Task: estimate the r2SCAN meta-GGA result for NaAsCO (space group R3̄, no. 148).
Answer: static ε_r 6.1

Task: estimate the DFT (PBEsol) result for PbSc₂RuO₆ (space group R3, no. 146).
Answer: volume per atom 12.5 A^3/atom

Q: What does SOGGA11 give for Na₃WO₃F₃ (space group R3, no. 146) (uniaxially strained by -1.2% along [0001])?
A: The average ε_∞ is 2.269, the static refractive index n(0) averaged over directions is 1.506 and the birefringence Δn (n_e − n_o) is -0.071.

Q: What does r2SCAN+rVV10 give for MnCoNi₁₀ (space group C2/m, no. 12)?
A: The volume per atom is 10.6 A^3/atom.

Task: estimate the HSE06 hybrid DFT result for NbMoSi2 (space group P3m1).
Answer: volume per atom 15.3 A^3/atom

Task: estimate the PET-MAD-S 1.6 (machine-learned potential) result for HfAl₅ (space group Cmmm, no. 65) (remark: without LO-TO splitting).
Answer: highest-frequency Γ mode without LO–TO splitting 328 cm^-1

Task: estimate the PET-OMat-S (machine-learned potential) result for NbGa₃ (space group I4/mmm, no. 139).
Answer: volume per atom 16.1 A^3/atom
When NbGa3 (I4/mmm) is measured, the volume is 15.65 Å³/atom (293 K, diffraction).

Task: estimate the HISS result for TiAgZnSn (space group P4mm, no. 99).
Answer: DOS near E_F (about ±0.2 eV) 0.386 states/eV per atom and average Fermi velocity 5.027 10⁵ m/s

Task: estimate the DFT (PBEsol) result for YAl₃O₆ (space group R3̄, no. 148).
Answer: c33 299.1 GPa, c44 70.76 GPa, highest Γ-point phonon frequency of the simulation cell 699.8 cm^-1, Poisson's ratio ν_H in the Hill approximation 0.255, speed of sound (longitudinal, polycrystalline) 8.664 km/s and aggregate shear-wave velocity V_S 4.966 km/s

Task: estimate the r2SCAN meta-GGA result for ScCo₂Hf (space group Fm3̄m, no. 225).
Answer: theoretical VBM–CBM gap 0.00 eV

Q: What does SevenNet-0 (machine-learned potential) give for Y3RuNi2 (space group P4/mmm)?
A: The shear modulus (VRH average) is 23.33 GPa, the Hill-averaged Young's modulus is 64.96 GPa, the c11 is 153.5 GPa, the c12 is 78.81 GPa, the c13 is 75.96 GPa and the c33 is 137.2 GPa.

Task: estimate the TM result for ZrTaSn₂S₈ (space group C2/m, no. 12).
Answer: DOS near E_F (about ±0.4 eV) 0.262 states/eV per atom